DFT results

As measured, CuC5N3H4S (P21) at ambient pressure has a volume of 12.08 Å³/atom (293 K, diffraction). When CuC5N3H4S (P21) (at 6 GPa) is calculated with PBE+D3, the V/N is 10 A^3/atom.
We ran r2SCAN on Cr4S3Se3 (R3) (+1.6% axial strain in the [0001] direction) and found that its V/N is 19 A^3/atom.
Experiment gives unstrained Cu3BiS3 (P212121) a volume of 19.26 Å³/atom (diffraction). We ran PET-OMAD-S+D3(BJ) (machine-learned potential) on wittichenite (Cu3BiS3) (biaxial ε_∥ = -1.2%, (100) plane) and found that its V/N is 17 A^3/atom.
When GeBiSbTe4 (I-4m2) is calculated with LDA, the V/N is 31 A^3/atom.
We ran PBEsol on Ti4Ir7Ge6 (Im-3m) and found that its V/N is 15 A^3/atom.
We ran r2SCAN on Cd2SeTe (P3m1) and found that its V/N is 32 A^3/atom.
We ran LAK on Co6ZrSiGe5 (P6mm) (biaxial ε_∥ = +3%, (0001) plane) and found that its V/N is 14 A^3/atom.
In experiments on GeO2 (P42/mnm), the volume is 9.21 Å³/atom (diffraction). When GeO2 (Ima2) is calculated with LDA, the V/N is 18 A^3/atom.
As measured, unstrained Ge (Fd-3m) has a volume of 22.63 Å³/atom (298 K, diffraction). When 4H-Ge (P63/mmc) (+4.5% biaxial strain in the (0001) plane) is calculated with PBEsol, the V/N is 24 A^3/atom.
Experimentally, unstrained Ba3SrNb2O9 (P63/mmc) has a volume of 16.33 Å³/atom (diffraction). When Ba3SrNb2O9 (P6_3/mmc) (+0.75% axial strain in the [1-100] direction) is calculated with PET-OMat-S (machine-learned potential), the V/N is 17 A^3/atom.
We ran rSCAN on ScTa (P-3m1) and found that its V/N is 21 A^3/atom.
Experimentally, Hf2Pd (I4/mmm) has a volume of 19.48 Å³/atom (diffraction). When Hf2Pd (I4/mmm) is calculated with PBEsol, the V/N is 19 A^3/atom.
We ran PBE on hexagonal delafossite YCuO2 (external pressure of 12 GPa) and found that its V/N is 14 A^3/atom.
We ran PBE+U on Sr2FeSb2O8 (C2/m) and found that its V/N is 18 A^3/atom.
We ran r2SCAN on ZrSiC2 (R3m) and found that its V/N is 13 A^3/atom.
When TaAs (F-43m) is calculated with PBEsol, the V/N is 24 A^3/atom.
When Pd3Bi2CuSn2 (Pmm2) is calculated with PBEsol, the V/N is 21 A^3/atom.
When In6PAs4Sb (P3m1) (-1.2% axial strain in the [0001] direction) is calculated with GFN1-xTB (tight binding), the V/N is 29 A^3/atom.
We ran vdW-DF-C09 on rhombohedral BiAlO3 and found that its V/N is 11 A^3/atom.
We ran GFN1-xTB (tight binding) on Ge5C3 (P3m1) (at 4 GPa) and found that its V/N is 16 A^3/atom.
Measurements on unstrained Nb2O2F3 (C2/c) find a volume of 12.79 Å³/atom (296 K, diffraction). When Nb2O2F3 (C2/c) (biaxial ε_∥ = +1%, (001) plane) is calculated with PET-MAD-S 1.6 (machine-learned potential), the V/N is 13 A^3/atom.
We ran MACE-MPA-0 (machine-learned potential) on Fe3Co4Mn5 (Pmmm) and found that its V/N is 11 A^3/atom.
When Ta2AsP (Imm2) (-1.5% biaxial strain in the (001) plane) is calculated with PET-MAD-S 1.6 (machine-learned potential), the V/N is 16 A^3/atom.
In experiments on BaSnO3 (Pm-3m), the volume is 13.87 Å³/atom (diffraction). When perovskite BaSnO3 is calculated with vdW-DF2, the V/N is 16 A^3/atom.
We ran PBE on ZrHfCN (R3m) and found that its V/N is 12 A^3/atom.
When BaSrTi2O6 (Pm) (external pressure of 6 GPa) is calculated with PBE+U (remark: doubtful), the V/N is 12 A^3/atom.
When InS (Pnnm) is measured, the volume is 23.29 Å³/atom (diffraction). We ran PBE+D3(BJ) on InS (C2/m) and found that its V/N is 23 A^3/atom.
As measured, AgAl (R-3m) at ambient pressure has a volume of 17.18 Å³/atom (diffraction). When AgAl (Cmmm) (external pressure of 5 GPa) is calculated with PBEsol, the V/N is 16 A^3/atom.
When K2InBiI6 (Fm-3m) (external pressure of 1.5 GPa) is calculated with PBEsol, the V/N is 43 A^3/atom.
When KTiPCl (R3m) (-4.5% uniaxial strain along [0001]) is calculated with PBEsol, the V/N is 21 A^3/atom.
When Fe2CoPd (P4/mmm) (biaxial ε_∥ = -3%, (001) plane) is calculated with PET-OMat-S (machine-learned potential), the V/N is 12 A^3/atom.
When Hf2ZrSe6 (P-3m1) (-2.4% biaxial strain in the (0001) plane) is calculated with PET-OMat-S+D3(BJ) (machine-learned potential), the V/N is 23 A^3/atom.